At the the RPA on formation and cohesion (on r²SCAN's orbitals) level, CaCu4In in F-43m, cubic shows a RPA cohesive energy of 3.03 eV per atom.

According to the RPA on formation and cohesion (on r²SCAN's orbitals), PbZnF6 in R-3 has a RPA cohesive energy of 3.21 eV per atom and an energy of formation from the elements within the RPA of -2.16 eV per atom.

At the the RPA on formation and cohesion (on r²SCAN's orbitals) level, Ti2ZnN in Cmcm, orthorhombic shows a RPA cohesive energy of 4.82 eV per atom.

According to the RPA on formation and cohesion (on r²SCAN's orbitals), Ni3Si in P63/mmc has a RPA cohesive energy of 4.64 eV per atom and an energy of formation from the elements within the RPA of -0.33 eV per atom. Experiment gives Ni3Si (L12, Pm-3m) a formation enthalpy of -148.5 kJ/mol.

According to the RPA on formation and cohesion (on r²SCAN's orbitals), 1T-ZrS2 in P-3m1 has a RPA cohesive energy of 5.53 eV per atom. Measurements on it find a cohesive energy of 5.98 eV per atom (heats of formation).

According to the RPA on formation and cohesion (on r²SCAN's orbitals), β-Li2BeSiO4 has a RPA cohesive energy of 5.44 eV per atom and an energy of formation from the elements within the RPA of -2.89 eV per atom.

According to the RPA on formation and cohesion (on r²SCAN's orbitals), Ca4AsBr5 in Cmmm has a RPA cohesive energy of 3.57 eV per atom.

At the the RPA on formation and cohesion (on r²SCAN's orbitals) level, MnFeSi2 in P21, monoclinic shows a RPA cohesive energy of 4.20 eV per atom.

According to the RPA on formation and cohesion (on r²SCAN's orbitals), FeCoB2 in Pmc21, orthorhombic has a RPA cohesive energy of 5.14 eV per atom.

According to the RPA on formation and cohesion (on r²SCAN's orbitals), P4N4F8 in P21/c has a RPA cohesive energy of 4.15 eV per atom and an energy of formation from the elements within the RPA of -1.76 eV per atom.

At the the RPA on formation and cohesion (on r²SCAN's orbitals) level, BiInS2 in P21/m, monoclinic shows a RPA cohesive energy of 3.14 eV per atom.

At the the RPA on formation and cohesion (on r²SCAN's orbitals) level, Co3Si in P63/mmc, hexagonal shows a RPA cohesive energy of 4.43 eV per atom.

According to the RPA on formation and cohesion (on r²SCAN's orbitals), rock-salt PbTe in Fm-3m, cubic has a RPA cohesive energy of 3.07 eV per atom and an energy of formation from the elements within the RPA of -0.462 eV per atom. Measurements on PbTe (Fm-3m) find a cohesive energy of 465 kJ/mol (heats of formation) and a formation enthalpy of -70.91 kJ/mol (altaite, 298 K).

At the the RPA on formation and cohesion (on r²SCAN's orbitals) level, MgBe2Se3 in Cc shows a RPA cohesive energy of 3.62 eV per atom and an energy of formation from the elements within the RPA of -1.14 eV per atom.

According to the RPA on formation and cohesion (on r²SCAN's orbitals), RhSn in P213 has a RPA cohesive energy of 5.02 eV per atom.

According to the RPA on formation and cohesion (on r²SCAN's orbitals), C15 NaPt2 in Fd-3m, cubic has a RPA cohesive energy of 4.39 eV per atom and an energy of formation from the elements within the RPA of -0.332 eV per atom.

According to the RPA on formation and cohesion (on r²SCAN's orbitals), CdZnTe2 in I-42d has a RPA cohesive energy of 2.21 eV per atom and an energy of formation from the elements within the RPA of -0.57 eV per atom.

At the the RPA on formation and cohesion (on r²SCAN's orbitals) level, Ba2SrTeO6 in R-3, rhombohedral shows a RPA cohesive energy of 4.82 eV per atom and an energy of formation from the elements within the RPA of -2.618 eV per atom.

According to the RPA on formation and cohesion (on r²SCAN's orbitals), WC-type NbN in P-6m2 has a RPA cohesive energy of 7.10 eV per atom and an energy of formation from the elements within the RPA of -1.234 eV per atom. Experimentally, NbN (NaCl type, Fm-3m) has a cohesive energy of 7.405 eV per atom. Experimentally, NbN (phase not stated) has a formation enthalpy of -235.1 kJ/mol, or -1.218 eV/atom (298 K).

At the the RPA on formation and cohesion (on r²SCAN's orbitals) level, ScPd2Ga in Fm-3m, cubic shows a RPA cohesive energy of 4.36 eV per atom and an energy of formation from the elements within the RPA of -0.905 eV per atom.

At the the RPA on formation and cohesion (on r²SCAN's orbitals) level, ullmannite-type PdSbS in P213 shows a RPA cohesive energy of 3.45 eV per atom and an energy of formation from the elements within the RPA of -0.43 eV per atom.

According to the RPA on formation and cohesion (on r²SCAN's orbitals), SrAl2As2O7 in R-3, rhombohedral has a RPA cohesive energy of 5.18 eV per atom.

According to the RPA on formation and cohesion (on r²SCAN's orbitals), urea (CH4ON2) in P-421m has a RPA cohesive energy of 4.01 eV per atom and an energy of formation from the elements within the RPA of -0.46 eV per atom. Experiment gives it a formation enthalpy of -333.4 kJ/mol (298.15 K, oxygen-bomb combustion calorimetry).

According to the RPA on formation and cohesion (on r²SCAN's orbitals), ScNi4Au in F-43m, cubic has a RPA cohesive energy of 4.43 eV per atom and an energy of formation from the elements within the RPA of -0.389 eV per atom.